formula & symmetry & system & experiment & theory & remark & top optical phonon [cm-1] \\
\hline
CaCu$_{2}$Al intermetallic & R$\bar{3}$m, #166 & - & - & HSE12s & without LO-TO splitting & 311 \\
Sc2Bi2TeSe & P4mm & - & - & HSE06 & without LO-TO splitting & 233 \\
Sc3NbMn4 & Pmmm & - & - & MACE-MPA-0 (machine-learned potential) & without LO-TO splitting & 189 \\
CoCu$_{2}$Ba$_{2}$O$_{2}$Se$_{2}$ & I4/mmm, #139 & - & - & PBEsol & without LO-TO splitting & 445 \\
GaSeF & P63mc & - & - & PBEsol & without LO-TO splitting & 300 \\
ZrPdPtTl intermetallic & F$\bar{4}$3m, #216 & - & - & SevenNet-0 (machine-learned potential) & without LO-TO splitting & 111 \\
TaRu4Al3 & Cmmm & - & - & PET-MAD-S 1.6 (machine-learned potential) & without LO-TO splitting & 355 \\
C$_{4}$H$_{4}$GaI$_{3}$N$_{2}$ & P$\bar{1}$, #2 & at 4 gigapascals & - & rVV10 & without LO-TO splitting & 3133 \\
Pd$_{4}$AuCuSn$_{2}$ intermetallic & Pmmm, #47 & under biaxial strain of -4.5% in the (001) plane, other dimensions fixed & - & PBEsol & without LO-TO splitting & 257 \\
tin nickel sulfide SnNi$_{3}$S$_{4}$ & P$\bar{4}$3m, #215 & - & - & PBEsol & without LO-TO splitting & 332 \\
GaAl$_{3}$P$_{3}$Bi & R3m, #160 & - & - & MACE-MPA-0 (machine-learned potential) & without LO-TO splitting & 387 \\
CuTiSiP & P4/nmm, #129 & - & - & MACE-MPA-0 (machine-learned potential) & without LO-TO splitting & 336 \\
RbBaHgBi intermetallic & F$\bar{4}$3m, #216 & - & - & PBEsol & without LO-TO splitting & 90 \\
LaAu2Si2 & P4/nmm & - & - & r²SCAN & without LO-TO splitting & 332 \\
B2 TiCu & - & - & - & r²SCAN & without LO-TO splitting & 209 \\
titanium palladium silicide TiPd$_{3}$Si$_{5}$ & Imm2, #44 & - & - & MACE-MPA-0 (machine-learned potential) & without LO-TO splitting & 310 \\
Zr6Zn7 & R-3m & - & - & PBEsol & without LO-TO splitting & 246 \\
Fe$_{6}$Cu$_{3}$PdRu$_{2}$ intermetallic & P4/mmm, #123 & - & - & PET-OMat-S (machine-learned potential) & without LO-TO splitting & 253 \\
layered lithium chromium oxide & - & +0.8% strain applied along the [0001] axis & unstrained LiCrO2 (R-3m): highest zone-centre phonon = 589 cm⁻¹ (powder, Raman scattering at ambient conditions) & PBEsol & not the ground state; without LO-TO splitting & 563 \\
sodium calcium germanide Na$_{2}$CaGe & Fm$\bar{3}$m, #225 & - & - & PBEsol & without LO-TO splitting & 198 \\
barium calcium magnesium antimonide BaCaMg$_{4}$Sb$_{4}$ & Cmmm, #65 & - & - & PET-OMAD-S (machine-learned potential) & without LO-TO splitting & 302 \\
sodium aluminum selenide NaAlSe$_{2}$ & I$\bar{4}$2d, #122 & - & - & PET-MAD-S 1.6 (machine-learned potential) & without LO-TO splitting & 382 \\
C12H9NOS2 & P21/c & at 2 GPa & - & HSE06+D3(BJ) & without LO-TO splitting & 3323 \\
ZrHfS$_{2}$Te$_{2}$ & - & sheet, +1.5% in-plane uniaxial strain perpendicular to the shortest lattice vector & - & r²SCAN & doubtful: the k-mesh, or the interpolation on it, may be too coarse; without LO-TO splitting & 300 \\
UHg$_{2}$ intermetallic & P6/mmm, #191 & - & - & MACE-MPA-0 (machine-learned potential) & without LO-TO splitting & 117 \\
titanium manganese indium carbide TiMnInC & P6$_{3}$mc, #186 & - & - & PBEsol & without LO-TO splitting & 702 \\
YPd$_{2}$Sn$_{2}$ intermetallic & I4/mmm, #139 & - & - & PET-MAD-S 1.6 (machine-learned potential) & without LO-TO splitting & 216 \\
europium diselenide & Immm, #71 & - & - & MACE-MPA-0 (machine-learned potential) & without LO-TO splitting & 263 \\
C$_{4}$H$_{6}$I$_{2}$N$_{2}$Zn & Cmcm, #63 & at 1 gigapascals & - & rVV10 & without LO-TO splitting & 3071 \\
TiMo$_{2}$ intermetallic & Fd$\bar{3}$m, #227 & - & - & EAM (force field) & without LO-TO splitting & 322 \\
Li$_{2}$BaGeSSe$_{3}$ & P1, #1 & - & - & SevenNet-l3i5+D3(BJ) (machine-learned potential) & without LO-TO splitting & 363 \\
Mn$_{2}$MgSeTe$_{2}$ & Immm, #71 & - & - & SevenNet-0 (machine-learned potential) & not the ground state; without LO-TO splitting & 197 \\